{"compound": "Ni3Te4", "space_group": "No. 166", "system": "at 20 GPa", "method": "optB88-vdW", "DOS near E_F (about ±0.2 eV) [states/eV per atom]": 0.609}
{"compound": "BaPdGa", "space_group": "P21/c", "system": "on the lattice of CaPdGa", "method": "HISS", "DOS near E_F (about ±0.4 eV) [states/eV per atom]": 0.405}
{"compound": "SrSnZr2O6", "space_group": "No. 146", "system": "at 4 GPa", "method": "TM", "remark": "doubtful", "directional harmonic mean hole mass ⟨1/m_h*⟩⁻¹ [m0]": 2.918}
{"compound": "TiCoCuZn", "space_group": "No. 216", "method": "HSEsol", "bulk modulus B_0 [GPa]": 148}
{"compound": "SeOH2", "space_group": "No. 29", "system": "at 4.5 GPa", "method": "r2SCAN+D3(BJ)", "volume [Å^3/atom]": 10}
{"compound": "NiAs-type NbS", "space_group": "P63/mmc", "system": "at 2.5 GPa", "method": "BLYP", "DOS near E_F (about ±0.2 eV) [states/eV per atom]": 0.752, "average band velocity magnitude at E_F [10⁵ m/s]": 4.722}
{"compound": "FeCo2Ga", "space_group": "No. 225", "system": "at 3 GPa", "method": "WC", "net spin moment [μB per atom]": 1.2, "observed": "FeCo2Ga (Fm-3m) at ambient pressure: saturation moment per atom = 1.292 μB"}
{"compound": "Zr2S3Se", "system": "sheet", "method": "DFT-r2SCAN", "electron affinity [eV]": 5.2}
{"compound": "zinc-blende Si0.5Sn0.5", "system": "+0.75% biaxial strain in the (111) plane", "method": "PET-OMat-S (machine-learned potential)", "E(ε) − E(0) [meV/atom]": 1.264, "direction-averaged in-plane stress σ_ip (positive for tension) [GPa]": 0.927}
{"compound": "Hf3V2C3N2", "space_group": "No. 139", "system": "on the lattice of Hf3Nb2C3N2", "method": "DFT-r2SCAN", "theoretical energy band gap [eV]": 0.0}
{"compound": "GaAl5P5Sb", "space_group": "No. 156", "method": "DFT-PBEsol", "DOS near E_F (about ±0.4 eV) [states/eV per atom]": 0.068}
{"compound": "Zr3Pd2PtIn3", "space_group": "No. 189", "system": "on the lattice of Ti3Pd2PtIn3", "method": "DFT (LDA)", "remark": "doubtful", "DOS near E_F (about ±0.2 eV) [states/eV per atom]": 0.653}
{"compound": "BaPbPCl", "space_group": "No. 25", "method": "rVV10", "volume [Å^3/atom]": 32}
{"compound": "Ga4AlBAs6", "space_group": "P3m1", "method": "DFT-r2SCAN", "heat of formation [eV per atom]": -0.3}
{"compound": "1T-VTe2", "space_group": "P-3m1", "system": "-1.5% biaxial strain in the (0001) plane", "method": "r2SCAN+rVV10", "net spin moment [μB per atom]": 0.4}
{"compound": "CoPt7", "space_group": "No. 225", "system": "+2% biaxial strain in the (001) plane", "method": "PBEsol+DMFT", "theoretical energy band gap [eV]": 0.0}
{"compound": "Ca2CuInO3S", "space_group": "P4/nmm", "method": "DFT-PBEsol", "median energy of optical excitations [eV]": 5.804}
{"compound": "C5H5ClISb", "space_group": "P21/m", "method": "r2SCAN+D3(BJ)", "directional harmonic mean hole mass ⟨1/m_h*⟩⁻¹ [m0]": 0.978}
{"compound": "ordered Mg0.2Cd0.4Zn0.4O", "space_group": "No. 20", "method": "PBEsol+D3(BJ)", "remark": "doubtful: it includes the strain energy of another functional's geometry", "heat of formation [eV per atom]": -1.5}
{"compound": "RuCoPtAl", "space_group": "F-43m", "method": "r2SCAN+SOC", "net spin moment [μB per atom]": 0.7}
{"compound": "RuZn", "space_group": "P4/mmm", "system": "on the lattice of FeZn", "method": "optB88-vdW", "DOS near E_F (about ±0.2 eV) [states/eV per atom]": 1.219, "average band velocity magnitude at E_F [10⁵ m/s]": 4.354}
{"compound": "NbMo3Se7Te", "space_group": "No. 156", "method": "DFT (LDA)", "remark": "doubtful: it includes the strain energy of another functional's geometry", "heat of formation [eV per atom]": -0.7}
{"compound": "Tl2SeCl4Br2", "space_group": "No. 139", "method": "DFT-PBEsol", "volume [Å^3/atom]": 27}
{"compound": "Sc2PbSb", "space_group": "No. 63", "method": "DFT-HSE06", "remark": "without LO-TO splitting", "ω_max(Γ) [1/cm]": 227}